DFT results

monoclinic C2 Ho2 Te1 (C2/c, No. 15) by DFT-r2SCAN → incompressibility 82 GPa
tetragonal Ag4 Ga1 (I4/m, No. 87) by DFT-r2SCAN → incompressibility 98 GPa
monoclinic Ba2 O6 Sr1 W1 (C2/m, No. 12) by DFT-r2SCAN → incompressibility 114 GPa
orthorhombic Ge1 Mg2 O4 (Imma, No. 74) by DFT-r2SCAN → incompressibility 161 GPa; vs experiment: Ge1 Mg2 O4 (Pnma): bulk modulus 124.6 GPa (powder, synchrotron XRD in a diamond-anvil cell)
orthorhombic Ba2 Mg1 Te3 (Pnma, No. 62) by DFT-r2SCAN → incompressibility 31 GPa
Rh3Zn4 (I4/mmm) by DFT-r2SCAN → incompressibility 175 GPa
tetragonal Cd1 Cu2 O4 (I41/a, No. 88) by r2SCAN+U → incompressibility 149 GPa
orthorhombic C1 Ge1 Tm3 (Cmcm, No. 63) by DFT-r2SCAN → incompressibility 91 GPa
hexagonal B4 Hf1 Ta1 (P6/mmm, No. 191) by DFT-r2SCAN → incompressibility 286 GPa
rhombohedral Pt1 S2 (R-3m, No. 166) by r2SCAN+rVV10 → incompressibility 48 GPa
hexagonal Be2 Ca2 Cu1 P3 (P63/mmc, No. 194) by r2SCAN+rVV10 → incompressibility 85 GPa
orthorhombic Al3 Ca1 Nd1 O7 (Cmm2, No. 35) by DFT-r2SCAN → incompressibility 122 GPa
orthorhombic P1 Sb1 Sr2 Zn1 (Cmc21, No. 36) by r2SCAN+rVV10 → incompressibility 43 GPa
rhombohedral C5 Ti8 (R-3m, No. 166) by DFT-PBEsol → incompressibility 182 GPa
monoclinic V2O3 by r2SCAN+U → incompressibility 216 GPa; vs experiment: V2O3 (α-Al2O3 type (trigonal), R-3c): bulk modulus 170.4 GPa (single crystal, 298 K, adiabatic, Hill average, ultrasonic pulse)
orthorhombic In1 Tl2 (Cmmm, No. 65) by DFT-r2SCAN → incompressibility 33 GPa
tetragonal As1 Bi3 Ga4 (I-42m, No. 121) by r2SCAN+rVV10 → incompressibility 50 GPa
HoRu2SiC (Cmcm) by DFT-r2SCAN → incompressibility 199 GPa
triclinic Li4 Mn3 O16 Ti5 (P1, No. 1) by r2SCAN+U → incompressibility 121 GPa
tetragonal Al2 W1 Zn1 (I-4m2, No. 119) by DFT-r2SCAN → incompressibility 161 GPa
Mg6ZnMnO8 (P4/mmm) by r2SCAN+U → incompressibility 167 GPa
Nb5Ge3B (P63/mcm) by DFT-r2SCAN → incompressibility 199 GPa
orthorhombic Ce3 Sn5 (Cmcm, No. 63) by DFT-r2SCAN → incompressibility 56 GPa
monoclinic As1 Cs6 Rb1 (C2/c, No. 15) by DFT-r2SCAN → incompressibility 2 GPa